Simulation summary

r²SCAN+D4 run on NO3Cl in P2_1, monoclinic finished: mass per unit volume = 1.79 g/cc
r2SCAN run on Ce3Pd4Si4 in Immm, orthorhombic finished: mass per unit volume = 7.31 g/cc, energy above the convex hull of competing phases = -2 meV atom⁻¹, energy of cohesion = 5.22 eV per atom, N(EF) = 0.92 per eV per atom
r2SCAN run on Li2BeGe in P6_3/mmc, hexagonal finished: volume per atom = 14.2 Å³/atom
PBE against the same structure run on Ca2PtAu in Fm-3m, cubic, compare: structure finished: GGA-PBE energy difference, this structure minus the lower one in the trial report = 31 meV atom⁻¹
r2SCAN run on SrLu2O4 in Cmcm finished: mass per unit volume = 8.45 g/cc, energy above the convex hull of competing phases = 33 meV atom⁻¹, energy of cohesion = 6.72 eV per atom
PBE run on Ti3B4C in R-3m finished: bulk modulus K = 250 GPa
r2SCAN run on Cs6AuO2Br in P-6m2, hexagonal finished: heat of formation = -1.19 eV per atom
r2SCAN run on CsGaSn2S6 in P1, triclinic finished: heat of formation = -0.81 eV per atom
r²SCAN+U run on Cs2AuCrCl6 in I4/mmm finished: mass per unit volume = 4.29 g/cc, energy above the convex hull of competing phases = 93 meV atom⁻¹
r2SCAN run on FeAlF6 in Fm-3m, cubic finished: volume per atom = 12.9 Å³/atom
r²SCAN+rVV10 run on BaMgSn in P4/nmm, tetragonal finished: volume per atom = 32.7 Å³/atom
r2SCAN run on BaB6 in Pm-3m, cubic finished: volume per atom = 11.1 Å³/atom; vs expt.: volume 11.11 Å³/atom (diffraction)
r2SCAN run on Ni3OsO6 in R3 finished: mass per unit volume = 7.76 g/cc, energy above the convex hull of competing phases = 30 meV atom⁻¹, energy of cohesion = 5.05 eV per atom, N(EF) = 0.35 per eV per atom
r2SCAN run on LuGe in Pnma finished: G = 65 GPa, elastic modulus = 157 GPa
r²SCAN+U run on NiCoAlO4 in P4_122, tetragonal finished: calculated Eg = 2.41 eV
r²SCAN+rVV10 run on AgMnO4 in I-42m finished: mass per unit volume = 4.81 g/cc, energy above the convex hull of competing phases = 135 meV atom⁻¹, energy of cohesion = 3.98 eV per atom; vs expt.: AgMnO4 (P21/c): density 4.4 g/cm³
HSE06 run on Sr4NI5 in C2/m finished: calculated minimum direct energy gap = 3.17 eV
HSE06 run on SrTiN2 in P4/nmm finished: calculated Eg = 1.96 eV; vs expt.: band gap 1.63 eV (polycrystal, optical absorption edge)
r²SCAN+U run on CrVO3 in R-3 finished: mass per unit volume = 5.05 g/cc
r²SCANh run on Li3Ba2NbN4 in C2/c, monoclinic finished: calculated minimum direct energy gap = 3.57 eV, mass per unit volume = 4.82 g/cc, energy above the convex hull of competing phases = 2 meV atom⁻¹
r²SCAN+rVV10 run on CaBiO2Cl in P4mm, tetragonal finished: net magnetization = 0.00 μB/atom
evGW0 from r²SCAN run on Ca2SCl2 in P-3m1, trigonal finished: Eg^dir (evGW₀) = 7.13 eV
PBE run on NiZrTa2O8 in P2, monoclinic finished: heat of formation = -2.61 eV per atom
HSE06 run on BCN in P3m1 finished: heat of formation = -0.75 eV per atom